r²SCAN+rVV10 run on NiNb₇ in Im3̄m, #229, cell parameters taken from V₇Ni finished: net magnetic moment = 0.00 μB per atom
MS-PBEl run on CoIrLu₂ in P4/mmm, #123 finished: net magnetic moment = 0.17 μB per atom
HSE06 run on InCo₆Sb in P4/mmm, #123 finished: net magnetic moment = 1.25 μB per atom
PBEsol run on Ni₄Co₃Fe₃ in P3m1, #156 finished: net magnetic moment = 1.41 μB per atom [experiment: Ni4Co3Fe3 (alloy, Fm-3m): saturation moment per atom = 1.459 μB (saturation magnetisation from 60-300 K extrapolated to 0 K)]
M06-SX run on Sr3NiN2O in P4/mmm, +1.5% biaxial strain in the (001) plane finished: net magnetic moment = 0.00 μB per atom
LDA run on MnScAsO in P4/nmm, #129, parallel spin configuration (remark: doubtful) finished: net magnetic moment = 0.35 μB per atom
WC run on CrHfPt6 in P4/mmm finished: net magnetic moment = 0.37 μB per atom
LAK run on Co₂AlTi in P4/mmm, #123 (remark: doubtful) finished: net magnetic moment = 0.25 μB per atom [experiment: Co2AlTi (L2_1, Fm-3m): saturation moment per atom = 0.175 μB]
HSE06 run on InCo₃Sc₂ in P6₃/mmc, #194 finished: net magnetic moment = 0.66 μB per atom
r²SCAN run on In₂Co in Fm3̄m, #225, cell parameters taken from PdIn₂ finished: net magnetic moment = 0.58 μB per atom
vdW-DF-cx run on Zn₃MnTe₂Se₂ in Cmm2, #35 (remark: not the ground state) finished: net magnetic moment = 0.62 μB per atom
PBEsol run on FeSn in P6/mmm finished: net magnetic moment = 0.85 μB per atom